{"formula": "rocksalt YAs", "sg": "#225", "case": "with the lattice vectors of NpAs", "xc": "DFT (LDA)", "theoretical band gap [eV]": 0.00}
{"formula": "CuSiAsS", "sg": "#160", "xc": "hybrid DFT (HSE06)", "volume [Å³/atom]": 19.2}
{"formula": "Sn3TeSe5", "sg": "#146", "xc": "HSE06+D3(BJ)", "remark": "doubtful: it includes the strain energy of another functional's geometry", "formation energy [eV/atom]": -0.38}
{"formula": "Fe4Ir8In3Ga", "sg": "#221", "case": "with the lattice vectors of Fe4Co8In3Ga", "xc": "DFT (PBEsol)", "density of states within about 0.4 eV of the Fermi level [states/eV per atom]": 0.765, "spin polarisation near the Fermi level [%]": -60.39, "largest spin moment on one atom [μB]": 2.973}
{"formula": "C2H6N4O2", "sg": "#14", "xc": "HSE06+D3", "volume [Å³/atom]": 8.3, "observed": "volume 8.54 Å³/atom (296 K, diffraction)"}
{"formula": "NiPt6In", "sg": "#123", "case": "under biaxial strain of +2% in the (100) plane, other dimensions fixed", "xc": "MACE-MPA-0 (machine-learned potential)", "energy relative to the unstrained cell [meV/atom]": 15.77, "mean in-plane stress, positive in tension [GPa]": 7.658}
{"formula": "CoNiSi4", "sg": "#59", "case": "(100)-plane biaxial strain: -1.5%", "xc": "LAK", "density of states within about 0.4 eV of the Fermi level [states/eV per atom]": 0.172}
{"formula": "HfSn3S7Se", "sg": "#160", "xc": "M06-2X", "theoretical band gap [eV]": 4.00}
{"formula": "Zr6RuS", "sg": "#2", "xc": "DFT (PBEsol)", "density of states within about 0.2 eV of the Fermi level [states/eV per atom]": 0.656, "shear modulus (Hill average) [GPa]": 45.74, "Young's modulus (Hill average) [GPa]": 121.4, "Poisson's ratio (Hill average)": 0.327, "longitudinal speed of sound in a polycrystal [km/s]": 5.054, "transverse speed of sound in a polycrystal [km/s]": 2.564}
{"formula": "BaNiO3", "sg": "#186", "xc": "HISS", "remark": "doubtful", "theoretical band gap [eV]": 4.00}
{"formula": "C2H4N2NiSe4", "sg": "#14", "xc": "rVV10", "density [g/cm³]": 3.324, "mean distance to the nearest neighbour [Å]": 1.441, "lattice constant a [Å]": 8.076, "lattice constant b [Å]": 12.04, "lattice constant c [Å]": 11.53, "β of the conventional cell [°]": 129.8}
{"formula": "TlGaTe2", "sg": "#40", "xc": "mBJ", "hole mass (harmonic mean over directions) [m_e]": 0.937, "observed": "TlGaTe2 (I4/mcm): hole mass 0.73 m_e (Hall effect analysis)"}
{"formula": "Ni5GaSe2", "sg": "#139", "case": "(001)-plane biaxial strain: -1%", "xc": "hybrid DFT (HSE06)", "theoretical band gap [eV]": 0.00}
{"formula": "HfPdCo", "sg": "#107", "xc": "PBEsol+SOC", "density of states within about 0.2 eV of the Fermi level [states/eV per atom]": 1.029, "largest spin moment on one atom [μB]": 1.100, "largest orbital moment on one atom, in size [μB]": 0.081}
{"formula": "Zr2Si", "sg": "#140", "case": "+1.5% uniaxial deformation along [001]", "xc": "DFT (r2SCAN)", "lattice constant a [Å]": 6.608, "lattice constant c [Å]": 5.371, "density [g/cm³]": 5.962, "mean distance to the nearest neighbour [Å]": 2.782, "shortest distance from Si to its first shell of neighbours [Å]": 2.686, "longest distance from Si to its first shell of neighbours [Å]": 2.830, "observed": "unstrained Zr2Si (C16, I4/mcm): density 5.96 g/cm³ (calculated from X-ray cell); unstrained Zr2Si (CuAl2 type (C16), I4/mcm): a = 6.612, c = 5.294 Å (X-ray diffraction)"}
{"formula": "double perovskite Sr2AlTaO6", "xc": "HSE06+BSE", "binding energy of the lowest direct exciton [eV]": 0.749, "reflectance at 589 nm [%]": 13.86, "refractive index at 589 nm": 2.186}